First-principles data

Compound & Symmetry & System & observed & Method & Remark & Result \\
\hline
In4SSeTe2 & R3m, rhombohedral & - & - & PET-MAD-S 1.6+D3(BJ) (machine-learned potential) & - & formation energy -0.56 eV per atom \\
Y2ZrN3 & P-3m1 & at 12 GPa & - & r2SCAN+D3(BJ) & - & volume 12.8 Å³ per atom \\
Cu2InLaO4 & P-3m1, trigonal & - & - & mBEEF & doubtful & hole mass (harmonic mean over directions) 3.978 m_e \\
ferroelectric lithium metatantalate & R3c, rhombohedral & - & smallest direct gap = 4.9 eV (298 K) & evGW0@r2SCAN & - & calculated smallest direct gap 5.946 eV \\
SrCa5P3At3 & Cm & at 3 GPa & - & DD-r2SCANH & - & calculated band gap 2.77 eV \\
ZrPtZnIn & F-43m & - & - & hybrid DFT (HSE06) & - & calculated band gap 0.00 eV \\
AgPbSc & F-43m, cubic & - & - & hybrid DFT (HSE06) & doubtful: it includes the strain energy of another functional's geometry & formation energy -0.32 eV per atom \\
InMgRh2 & Fm-3m, cubic & - & - & DFT (r2SCAN) & - & density of states within about 0.2 eV of the Fermi level 0.318 states/eV per atom; mean Fermi velocity 7.338 10⁵ m/s; shear modulus (Hill average) 79.01 GPa; Young's modulus (Hill average) 202.7 GPa; elastic constant C11 235.2 GPa; elastic constant C12 115.3 GPa \\
BiS2Se2Tl2Y & P2/m, monoclinic & - & - & hybrid DFT (HSE06) & - & calculated band gap 1.19 eV \\
GePt4Si3 & Pm, monoclinic & -3% [001] uniaxial strain & - & PET-MAD-S 1.6 (machine-learned potential) & without LO-TO splitting & highest zone-center phonon 385 cm⁻¹ \\
antifluorite disodium selenide & Fm-3m, cubic & - & volume = 26.31 Å³/atom (diffraction) & WC & - & volume 26.3 Å³ per atom \\
F6LuNaRb2 & I4/m, tetragonal & - & - & DFT-LDA & doubtful: it includes the strain energy of another functional's geometry & formation energy -3.48 eV per atom \\
Cd6SnO8 & Fm-3m & - & - & DFT (PBEsol) & - & volume 13.6 Å³ per atom \\
IrRhW2 & P4/mmm, tetragonal & - & - & DFT (r2SCAN) & - & lattice constant a 2.753 Å; lattice constant c 7.831 Å; density 18.55 g/cm³; mean distance to the nearest neighbour 2.753 Å \\
AsIn3PSb & Cm, monoclinic & - & - & DFT (PBEsol) & - & elastic Debye temperature 234.9 K \\
Mo4Cu3Pt & Fmm2 & - & - & DFT (r2SCAN) & - & calculated band gap 0.00 eV \\
Ge4PbS2SnTe4 & Cm, monoclinic & - & - & DFT (PBEsol) & - & electron effective mass 0.21 electron masses \\
Co2NiPt & I4/mmm, tetragonal & (100) in-plane biaxial strain of -3% & - & EAM (force field) & without LO-TO splitting & highest zone-center phonon 296 cm⁻¹ \\
CdS4SeZn4 & I-4m2, tetragonal & - & - & DFT (r2SCAN) & - & lowest optical phonon at the zone centre (negative if imaginary) 51.13 cm⁻¹; mean electronic relative permittivity 5.658; long-wavelength refractive index (mean over directions) 2.379; birefringence (extraordinary less ordinary index) 0.009 \\
Ag6InSn & Fm-3m, cubic & - & - & PET-OMat-S (machine-learned potential) & - & bulk modulus 74 GPa \\
tetragonal platinous sulfide & - & - & optical gap = 0.8 eV (tetragonal, B17, polycrystal) & hybrid DFT (HSE06) & - & calculated band gap 1.64 eV \\
CdF2H2O2Sr & Pm, monoclinic & - & - & mTASK & doubtful & hole mass (harmonic mean over directions) 3.315 m_e \\
Hg2STe3Zn2 & Pm, monoclinic & - & - & Stillinger-Weber (force field) & without LO-TO splitting & highest zone-center phonon 393 cm⁻¹ \\
In2LaRh & Cmcm, orthorhombic & - & - & SevenNet-l3i5 (machine-learned potential) & - & formation energy -0.67 eV per atom \\
hafnium(IV) sulfide & Fd-3m, cubic & - & - & DFT (r2SCAN) & doubtful: two programs disagree under PBEsol & calculated smallest direct gap 0.953 eV \\
Cu2Sb-type manganese aluminum germanide & P4/nmm, tetragonal & uniaxially strained by +2% along [001], zero transverse strain & - & DFT (r2SCAN) & without LO-TO splitting & highest zone-center phonon 323 cm⁻¹ \\
Al5P3Sb2 & R3m & - & - & r2SCAN50 & - & calculated smallest direct gap 3.478 eV \\
CaCl2-type RuO2 & Pnnm & - & RuO2 (P42/mnm): volume = 10.45 Å³/atom (diffraction) & hybrid DFT (HSE06) & - & volume 10.2 Å³ per atom \\
COTi2 & I41/amd, tetragonal & - & - & HISS & - & density of states within about 0.2 eV of the Fermi level 0.251 states/eV per atom \\
iodine dioxide fluoride & Cc, monoclinic & - & - & rVV10 & without LO-TO splitting & highest zone-center phonon 816 cm⁻¹ \\
Ca2FP & Pmmn, orthorhombic & (001) in-plane biaxial strain of +2% & - & r2SCAN+D3(BJ) & - & calculated smallest direct gap 1.572 eV \\
HgZn3S4 & P3m1 & - & - & DFT (r2SCAN) & without LO-TO splitting & highest zone-center phonon 340 cm⁻¹ \\